{"formula": "Ge2S3Se", "sg": "P1", "xc": "LDA", "mean atomic volume [A^3/atom]": 22.7}
{"formula": "AlPO4(001)", "sg": "P21, no. 4", "case": "9.0-Å-thick slab", "xc": "GGA-PBEsol", "valence band maximum below the vacuum level [eV]": 7.86}
{"formula": "GeSiO4(110)", "sg": "C2221, no. 20", "case": "10.2-Å-thick slab", "xc": "HSE06@PBE", "CBM depth below vacuum [eV]": 3.91}
{"formula": "monoclinic ZrO2", "sg": "P21/c", "case": "(010) surface, 5.2 Å film", "xc": "LDA", "remark": "doubtful: the cell's symmetry or starting geometry may have kept it from a lower structure", "surface energy per unit area [J/m2]": 2.76, "observed": "ZrO2 (monoclinic, P21/c): mean surface energy = 3.4 J/m² (surface enthalpy, anhydrous surface, averaged over facets, calorimetry on nanoparticles)"}
{"formula": "ScInN2", "sg": "C2/m", "case": "neutral N vacancy (next to 3 In and 3 Sc), 24-atom cell", "xc": "GGA-PBE", "calculated largest energy gap near the Fermi level [eV]": 0.614, "calculated HOMO-LUMO energy gap ΔEHL [eV]": 0.000}
{"formula": "NbWSi4(010)", "sg": "P21/m, no. 11", "case": "4.6-Å-thick slab", "xc": "GGA-PBEsol", "electron work function [eV]": 4.29}
{"formula": "AuCu3-type YPt3", "xc": "GGA-PBE", "remark": "doubtful", "average DOS within approximately ±0.4 eV of the Fermi level [states/eV per atom]": 0.609}
{"formula": "LaCo4Ni", "sg": "Cmmm, no. 65", "xc": "MACE-MPA-0 (machine-learned potential)", "ΘD (elastic) [K]": 321.4}
{"formula": "MoVS2Te2", "sg": "P-6m2, no. 187", "case": "In incorporated on the Mo sublattice, 1 out of 4", "xc": "LDA", "average DOS within approximately ±0.4 eV of the Fermi level [states/eV per atom]": 0.652, "spin polarization around the Fermi energy [%]": -6.83, "total spin magnetic moment of the cell [μB]": 3.081, "maximum site-projected spin moment [μB]": 0.845}
{"formula": "Bi2Sb2PO4Cl", "sg": "Cm", "xc": "PBE+D3(BJ)", "remark": "doubtful: it includes the strain energy of another functional's geometry", "formation energy [eV per atom]": -0.97}
{"formula": "TiMoS3Te", "sg": "P3m1, no. 156", "case": "neutral S-site vacancy (site 1 of 3), 24 atoms/cell", "xc": "PBE+D3(BJ)", "mean outward relaxation of the nearest neighbours around the defect [Å]": 0.262, "maximum host-atom displacement [Å]": 0.762}
{"formula": "Mg2ZnO3", "sg": "P21/m, no. 11", "xc": "SevenNet-l3i5+D3(BJ) (machine-learned potential)", "bulk elastic modulus [GPa]": 161}
{"formula": "L12 AuCu3", "sg": "Pm-3m", "xc": "GGA-PBEsol", "mean atomic volume [A^3/atom]": 12.8, "observed": "volume = 13.08 Å³/atom (diffraction)"}
{"formula": "α-quartz SiO2(0001)", "case": "9.1-Å-thick slab", "xc": "MACE-MPA-0 (machine-learned potential)", "surface energy per unit area [J/m2]": 2.20, "observed": "SiO2 (quartz, P3121): mean surface energy = 0.78 J/m² (powder)"}
{"formula": "TaMo4", "case": "(0001) film, about 14 Å thick ({111} on the underlying cubic axes), with Nb for the outermost Mo", "xc": "r²SCAN", "electron work function [eV]": 3.49}
{"formula": "FeIn2O4", "sg": "Fd-3m, no. 227", "xc": "GGA-PBE", "maximum site-projected spin moment [μB]": 3.691}